[DFT-r2SCAN] GaNi₂Y₂ [Immm, no. 71]: volume = 18.4 Å^3/atom
[PET-MAD-S 1.6+D3(BJ) (machine-learned potential)] bismuth selenide [C2/m, no. 12]: volume = 28.8 Å^3/atom [experimental value: Bi2Se3 (R-3m): volume = 28.38 Å³/atom (diffraction)]
[DFT-HSE06] Mg₂SiSeS₃ [P1, no. 1]: volume = 23.2 Å^3/atom
[optB88-vdW] Al₆Cu₂RhPt₃ [I4mm, no. 107]: volume = 14.2 Å^3/atom
[MS0] TaPd2Al [P4/mmm], +1% biaxial strain in the (001) plane: volume = 14.9 Å^3/atom
[optB86b-vdW] Ga₂Pt₃Sr [P6/mmm, no. 191]: volume = 18.5 Å^3/atom
[MACE-MPA-0 (machine-learned potential)] Ge₂ZrTiO₈ [Imm2, no. 44]: volume = 10.9 Å^3/atom
[PET-OMat-S (machine-learned potential)] InSc₂Cd [C2/m, no. 12]: volume = 22.4 Å^3/atom
[DFT-PBEsol] In₂CuSnAu₂ [P4̄m2, no. 115]: volume = 21.7 Å^3/atom
[WC] ordered Mg₀.₇₅Zn₀.₂₅O [P6̄m2, no. 187], at 1.5 GPa: volume = 11.1 Å^3/atom
[PET-OMat-S (machine-learned potential)] Sn₅SSe₂Te₂ [R3̄m, no. 166]: volume = 29.1 Å^3/atom
[HSE12s] SnGa₂MgN₄ [I4̄2m, no. 121]: volume = 12.4 Å^3/atom